DFT results

Measurements on F1 Rb1 (Fm-3m) find a highest zone-centre phonon of 156 cm⁻¹ (far-infrared reflection). With DFT-PBEsol, we obtain for F1 Rb1 (space group F-43m) (remark: without LO-TO splitting) an ω_max(Γ) of 180 cm⁻¹.

Calculations on Ruddlesden–Popper Sr3Fe2O5F2 with DFT-r2SCAN yield a maximum local spin moment of 3.900 μB.